Formula & Symmetry & Case & Method & Result & experiment \\
\hline
cubic Mo-Al compound Mo3Al & Fm-3m & - & AM05 & average DOS within approximately ±0.2 eV of the Fermi level 0.815 states/eV per atom; Fermi-surface average of v_F 4.552 10⁵ m/s & - \\
trigonal platinum rhenium selenide PtReSe4 & P3m1 & pressurized to 0.5 GPa & rev-vdW-DF2 & average DOS within approximately ±0.2 eV of the Fermi level 0.554 states/eV per atom; spin polarization P close to the Fermi level 77.19 %; largest single-site spin moment (m_max) 0.846 μ_B & - \\
B1 LaS & - & - & DFT-PBEsol & average DOS within approximately ±0.2 eV of the Fermi level 0.542 states/eV per atom; Fermi-surface average of v_F 7.302 10⁵ m/s; Hill shear modulus 43.44 GPa; VRH-averaged elastic modulus E 112.3 GPa; elastic constant C11 222.9 GPa; elastic constant C12 24.19 GPa & - \\
L12 MnPt3 & - & pressurized to 12 GPa & DFT-PBE & average DOS within approximately ±0.2 eV of the Fermi level 0.781 states/eV per atom; Fermi-surface average of v_F 4.196 10⁵ m/s; spin polarization P close to the Fermi level 32.52 %; largest single-site spin moment (m_max) 3.662 μ_B & MnPt3 (Pm-3m) at ambient pressure: ordered moment = 3.6 μB (for Mn, 77 K, neutron diffraction with magnetization) \\
hexagonal Mn-Fe-Sn compound Mn3Fe3Sn2 & P-6m2 & - & DFT-PBEsol & average DOS within approximately ±0.2 eV of the Fermi level 0.786 states/eV per atom; spin polarization P close to the Fermi level 26.83 %; largest single-site spin moment (m_max) 1.867 μ_B & - \\
cubic Sc-Gd compound ScGd & Pm-3m & keeping the AgGd lattice & DFT (LDA) & average DOS within approximately ±0.2 eV of the Fermi level 1.358 states/eV per atom; Fermi-surface average of v_F 3.335 10⁵ m/s; spin polarization P close to the Fermi level 1.69 %; largest single-site spin moment (m_max) 6.839 μ_B & - \\
orthorhombic NiGe & - & -0.75% biaxial strain parallel to (001) & vdW-DF & average DOS within approximately ±0.2 eV of the Fermi level 0.336 states/eV per atom & - \\
monoclinic NbWAsP3 & Cm & - & DFT-PBE & average DOS within approximately ±0.2 eV of the Fermi level 0.401 states/eV per atom & - \\
trigonal molybdenum tantalum nitride Mo2TaN3 & P-3m1 & pressurized to 1.5 GPa & WC & average DOS within approximately ±0.2 eV of the Fermi level 0.516 states/eV per atom & - \\
TiNb2CN2 & Imm2 & +2.25% uniaxial strain along [001], other dimensions held & DFT-PBEsol & average DOS within approximately ±0.2 eV of the Fermi level 0.351 states/eV per atom; strain-induced change in total energy 7.785 meV per atom; axial stress under uniaxial loading (tensile positive) 10.58 GPa & - \\
NbRu2Al & Fm-3m & at 1.5 GPa & DFT-PBE & average DOS within approximately ±0.2 eV of the Fermi level 0.078 states/eV per atom & - \\
orthorhombic titanium silicide TiSi & Cmmm & - & r2SCAN+rVV10 & average DOS within approximately ±0.2 eV of the Fermi level 0.534 states/eV per atom & - \\
monoclinic Pt-Ag-Cu compound PtAg2Cu3 & Cm & +3% shear, axes [001] and [010] & DFT-PBEsol & average DOS within approximately ±0.2 eV of the Fermi level 0.316 states/eV per atom; strain-induced change in total energy 2.475 meV per atom; shear stress σ_s 1.893 GPa & - \\
body-centered cubic Li & - & - & DFT (LDA) & average DOS within approximately ±0.2 eV of the Fermi level 0.492 states/eV per atom; Fermi-surface average of v_F 8.171 10⁵ m/s & - \\
CaHgGeSb2 & P-6m2 & - & DFT (r2SCAN) & average DOS within approximately ±0.2 eV of the Fermi level 0.557 states/eV per atom & - \\
hexagonal ZnSiN2 & P-6m2 & - & DFT (r2SCAN) & average DOS within approximately ±0.2 eV of the Fermi level 0.256 states/eV per atom; Fermi-surface average of v_F 5.111 10⁵ m/s & - \\
orthorhombic Mo-Pt-Ni-Al compound MoPtNiAl3 & Amm2 & uniaxial strain ε = +1.2% along [100] & DFT (r2SCAN) & average DOS within approximately ±0.2 eV of the Fermi level 0.486 states/eV per atom; strain-induced change in total energy 0.665 meV per atom; axial stress under uniaxial loading (tensile positive) 1.622 GPa & - \\
NaAu2 & Fd-3m & - & LDA (VWN) & average DOS within approximately ±0.2 eV of the Fermi level 0.233 states/eV per atom & - \\
trigonal Ge3Sn2C3 & P3m1 & ε = +3.6% along [0001], all other strain components zero & DFT (LDA) & average DOS within approximately ±0.2 eV of the Fermi level 0.325 states/eV per atom & - \\
trigonal VSnS2Se2 & P3m1 & biaxially strained by +1.6% in the (0001) plane, cell otherwise fixed & PBE+D3(BJ) & average DOS within approximately ±0.2 eV of the Fermi level 0.460 states/eV per atom; spin polarization P close to the Fermi level 79.00 %; largest single-site spin moment (m_max) 1.216 μ_B; strain-induced change in total energy 4.724 meV per atom; mean in-plane stress σ_∥ (positive = tensile) 2.203 GPa & - \\
Cr3MnTe4 & P2/m & - & DFT (LDA) & average DOS within approximately ±0.2 eV of the Fermi level 0.740 states/eV per atom; spin polarization P close to the Fermi level 13.35 %; largest single-site spin moment (m_max) 3.418 μ_B & - \\
tetragonal Hf-Ru-Ni compound Hf2RuNi & P4/mmm & +2% biaxial strain parallel to (001) & DFT-PBEsol & average DOS within approximately ±0.2 eV of the Fermi level 0.721 states/eV per atom; mean in-plane stress σ_∥ (positive = tensile) 5.560 GPa & - \\
trigonal Mn-Co compound MnCo2 & P-3m1 & uniaxial strain ε = +1% along [1-100] & DFT (LDA) & average DOS within approximately ±0.2 eV of the Fermi level 1.578 states/eV per atom; Fermi-surface average of v_F 2.812 10⁵ m/s; strain-induced change in total energy 1.413 meV per atom; axial stress under uniaxial loading (tensile positive) 4.491 GPa & - \\
alpha-Co & P6_3/mmc & - & r2SCAN+rVV10 & average DOS within approximately ±0.2 eV of the Fermi level 0.767 states/eV per atom; Fermi-surface average of v_F 4.051 10⁵ m/s; spin polarization P close to the Fermi level -68.25 %; largest single-site spin moment (m_max) 1.781 μ_B & ordered moment = 1.72 μB (for Co, 0 K, neutron diffraction) \\